Simulation summary

Ag3CdNiSe4 (P-43m), -0.5% uniaxial strain along [001] / PET-OMat-S (machine-learned potential) / energy relative to the unstrained structure: 0.003 meV per atom / uniaxial stress (tension positive): -0.026 GPa
FeCdSb2S2 (Pm) / DFT-LDA / ⟨d⟩ from the Fe site to its 6 NNs: 2.383 Å
B2AsSb (R3m) / DFT (PBE) / mean atomic volume: 17 Å³/atom
MgCu2O3 (Cmc21) / DFT (PBE) / crystallographic density D_x: 4.611 g/cc / average distance from each atom to its closest neighbor: 1.968 Å / a-axis length: 3.287 Å / b: 16.61 Å / c lattice constant: 5.260 Å / ⟨d⟩ from the Cu site to its 4 NNs: 1.979 Å
Ag4AlGa3O8 (P-3m1) / MACE-MPA-0 (machine-learned potential) / wavenumber of the lowest-lying optical phonon at the Brillouin zone centre (negative if imaginary): 27.01 cm⁻¹
cubic perovskite lead hafnate / DFT (PBE) / E_f: -2.6 eV per atom
InS, sheet, +1.6% uniaxial strain in its plane, at right angles to a shortest lattice vector, other dimensions held / r2SCAN+D4 / m_e*: 0.25 m0
rock-salt cesium bromide / DFT-LDA (remark: doubtful) / direction-averaged hole mass m_h (harmonic mean): 1.360 m0
TiMoS3Se (P3m1) / DFT-LDA / Hill-averaged shear modulus G_H: 27.02 GPa / E_Hill: 70.08 GPa / elastic stiffness coefficient c11: 172.9 GPa / elastic stiffness coefficient c12: 68.07 GPa / elastic stiffness coefficient c13: 16.99 GPa / elastic stiffness coefficient c33: 59.81 GPa
HfTi4N5 (Immm), at 4 GPa / optB88-vdW / mean atomic volume: 10 Å³/atom
copper iodide-V / optB88-vdW / calculated direct band gap: 1.461 eV; vs experiment: CuI (γ, cubic, F-43m): band gap = 3.12 eV (direct, at low temperature)
NaCoF4 (Cmmm), -1% biaxial strain in the (001) plane / MACE-MPA-0 (machine-learned potential) / mean atomic volume: 14 Å³/atom
Ge3Si3N8 (Pm), -2% uniaxial strain along [001] / DFT (PBEsol) / a-axis length: 7.832 Å / b: 3.003 Å / c lattice constant: 7.690 Å / crystallographic density D_x: 4.350 g/cc / average distance from each atom to its closest neighbor: 1.765 Å / shortest N–X distance (X in the first shell): 1.729 Å
RuFeSi4 (R-3m) / MACE-MPA-0 (machine-learned potential) / E_f: -0.3 eV per atom
Sr2TaSnO6 (P4/mmm) / MACE-MPA-0 (machine-learned potential) / mean atomic volume: 14 Å³/atom
PbNi3S4 (Pmmm) / PET-OMat-S (machine-learned potential) / wavenumber of the lowest-lying optical phonon at the Brillouin zone centre (negative if imaginary): -36.43 cm⁻¹
MoVP2 (Imm2) / DFT (PBE) / DOS within ~0.2 eV of E_F: 0.547 states/eV per atom / mean magnitude of the group velocity on the Fermi surface: 3.551 10⁵ m/s
HfTiNbN3 (I4mm) / rev-vdW-DF2 / mean atomic volume: 11 Å³/atom
Y2SrTiO6 (R32) / PW91 / mean atomic volume: 15 Å³/atom
InAl2F9 (P4/mmm) / PET-MAD-S 1.6+D3(BJ) (machine-learned potential) / elastic stiffness coefficient c44: 24.56 GPa / Voigt-Reuss-Hill Poisson ratio ν_VRH: 0.305 / longitudinal sound speed in the polycrystalline material: 7.459 km/s / transverse sound velocity v_t of the polycrystalline aggregate: 3.954 km/s / Debye temperature Θ_D from the average sound velocity: 547.1 K
cubic perovskite BZO, +2.4% uniaxial strain along [111], other dimensions held / GW (G0W0@LDA) / calculated direct band gap: 5.004 eV; vs experiment: unstrained BaZrO3 (cubic perovskite, Pm-3m): smallest direct gap = 4.86 eV (UV-visible transmittance)
A15 Nb3Sn (Pm-3n) / DFT (PBEsol) / mean atomic volume: 18 Å³/atom; vs experiment: volume = 18.64 Å³/atom (diffraction)
Li2SrTa2S7 (I4/mmm) / PET-OMAD-S (machine-learned potential) / mean atomic volume: 20 Å³/atom
MgMnS2 (P-4m2) / TPSS (remark: doubtful) / m_e*: 1.28 m0